Computed values

MgPt₃Ga₃ (R-3, No. 148)
functional: DFT (r2SCAN)
theoretical density: 11.93 g cm⁻³
E_compound − E_competing phases: 25 meV per atom
E_coh: 4.61 eV atom⁻¹
density of states at the Fermi energy: 0.26 per eV per atom

Ba₂NiWO₆ (Fm-3m, No. 225)
functional: r2SCAN, Reuss's bound at 300 K
Reuss bulk modulus KR at 300 K (r2SCAN): 137.7 GPa

La₂C₂Se (C2/c, No. 15)
functional: hybrid DFT (HSE06)
E_form: -1.06 eV atom⁻¹

LiGaGe-type LiBeSb (P63mc)
functional: r2SCAN+rVV10
largest eigenvalue of κ_lat (r2SCAN, phonon BTE, T = 300 K): 11.93 W/m-K

ZnBeSi2N4 (P21)
functional: hybrid DFT (HSE06)
calculated VBM–CBM gap: 5.89 eV

BaCu(SeO₃)₂ (C2/c, No. 15)
functional: r2SCAN+U
calculated VBM–CBM gap: 2.43 eV

YGe3 (Cmcm), (021) surface
functional: DFT-PBEsol
work function: 4.47 eV

HfTe₂ (P-3m1, No. 164)
functional: DFT (r2SCAN)
rms electron velocity at the Fermi level: 4.41 10⁵ m/s
ωp,a: 2.10 eV
Drude plasma frequency for E ∥ b: 2.10 eV
plasma frequency for light polarized along c: 0.91 eV
r2SCAN mean in-plane plasma frequency ωp,∥: 2.10 eV

TiNbAlC (P63mc), spin-orbit: if heavy
functional: linear response in r2SCAN
dimensionless e-ph coupling constant: 0.22

La₂MgO₄ (Cmce, No. 64)
functional: hybrid DFT (HSE06)
hole Fermi surface complexity factor (HSE06): 1.3
hole mass mh along the lowest-mass direction with the HSE06 hybrid functional: 1.41 m₀
HSE06 hole effective mass along the heaviest direction: 7.58 m₀
minimum vertical separation between the two highest valence bands near the VBM (HSE06): 0.04 eV
assured hole complexity factor calculated with the HSE06 hybrid functional: 1.2
assured HSE06 hole DOS effective mass: 2.33 m₀

NaNbO3 (R-3c)
functional: B3LYP
total magnetic moment per atom: 0.00 Bohr magnetons per atom

HgIn₂S₄ (Fd-3m, No. 227)
functional: Slack's formula on r2SCAN's elastic constants
κL (Slack, 300 K): 1.0 W/m-K

Cu₂WO₅ (C2/m, No. 12)
functional: DFT (r2SCAN)
V/N: 13.4 Å^3/atom

Ti₂NbGe₂ (P4/mbm, No. 127)
functional: DFT (r2SCAN)
E_form: -0.68 eV atom⁻¹

LaPoF (P6₃/mmc, No. 194)
functional: Boltzmann equation in r2SCAN
wave-like tunneling fraction of the lattice thermal conductivity at 300 K calculated with r2SCAN: 2.37 %
max-to-min anisotropy ratio of the phonon thermal conductivity at 300 K from r²SCAN BTE calculations: 1.15
lowest directional κL at 300 K (r2SCAN, phonon BTE): 2.91 W/m-K
mean fractional phonon linewidth ⟨Γ/ω⟩ at T = 300 K from r²SCAN: 2.0 %
direction-averaged lattice contribution to the thermal conductivity at 300 K from Boltzmann transport theory at the r2SCAN level: 3.05 W/m-K

Cd3TeO6 (P21/c)
functional: DFT (r2SCAN)
E_form: -1.30 eV atom⁻¹

wolframite-type MgWO₄ (P2/c, No. 13)
functional: DFT (r2SCAN)
calculated VBM–CBM gap: 3.78 eV
experiment: band gap 4.95 eV (77 K, excitation threshold of thermally stimulated luminescence)

chalcopyrite-type ZnSnP₂
functional: an optimally tuned hybrid (PBE-based, with a spin-orbit correction)
calculated direct–fundamental bandgap difference (optimally tuned hybrid functional): 0.00 eV

Y₂O₂(O₂) (C2/m, No. 12)
functional: hybrid DFT (HSE06)
BTE-calculated κ_latt in the direction of easiest heat flow at 300 K (DFT-HSE06): 17.86 W/m-K
increase in lattice thermal conductivity on isotopic purification at 300 K (HSE06): 0.04 %

ZrS2 (P-3m1)
functional: r2SCAN+rVV10
κL along a at 300 K (BTE, r2SCAN): 16.70 W/m-K
b-axis lattice thermal conductivity at 300 K from the Boltzmann transport equation with r2SCAN: 16.70 W/m-K
c-axis lattice thermal conductivity at 300 K from the Boltzmann transport equation with r2SCAN: 3.46 W/m-K
cutoff MFP giving half of the total lattice thermal conductivity at 300 K by the BTE with the r2SCAN meta-GGA: 77.8 nm
mean κ_lat at 300 K with no phonon–isotope scattering (r2SCAN phonon BTE): 12.46 W/m-K
relative weight of four-phonon processes in the scattering of heat-conducting phonons at 300 K (r2SCAN Boltzmann transport): 7.0 %
experiment: thermal conductivity 2.22 W/(m K)

ordered Mg₀.₅Hg₀.₅Te₀.₅Se₀.₅ (R3m, No. 160)
functional: r2SCAN+rVV10
bulk modulus B: 44 GPa

Y₂Ge₂O₇ (P2₁/c, No. 14)
functional: r2SCAN, of the electrons alone, at long wavelengths
birefringence: 0.037
index of refraction (n): 1.819
experiment: Y2Ge2O7 (P41212): refractive index 1.84

gamma-Nb₄N₃ (I4/mmm, No. 139)
functional: r2SCAN, for the best-conducting or the mean polarisation
remark: above a zero of ε1 at 1.11 eV that is too damped to count
lowest plasmon energy (best-conducting or mean polarization): 17.15 eV

Bi6O8S (R-3)
functional: DFT (r2SCAN)
total magnetic moment per atom: 0.00 Bohr magnetons per atom

AgMg2AlS4 (I-42m)
functional: HSE06+D3
total magnetic moment per atom: 0.00 Bohr magnetons per atom

Rh2O3(II)-type Fe₂O₃
functional: r2SCAN+U
lowest optical phonon frequency at Γ: 130 cm^-1

Li2ZnSnSe4 (I-4)
functional: r2SCAN+rVV10
bulk modulus B: 38 GPa

Zr32C31 (Pm-3m)
functional: DFT (r2SCAN)
calculated VBM–CBM gap: 0.00 eV

tetragonal ZrOS
functional: DFT (r2SCAN)
r2SCAN-calculated ε_inf: 9.22

Mg₂CdO₃ (Cmc2₁, No. 36)
functional: hybrid DFT (HSE06)
total magnetic moment per atom: 0.00 Bohr magnetons per atom

KCuTiSe₃ (Cmcm, No. 63)
functional: DFT (r2SCAN)
total magnetic moment per atom: 0.00 Bohr magnetons per atom

HfTeSe (P3m1, No. 156)
functional: optB86b-vdW
theoretical density: 7.78 g cm⁻³
E_compound − E_competing phases: 6 meV per atom
density of states at the Fermi energy: 0.20 per eV per atom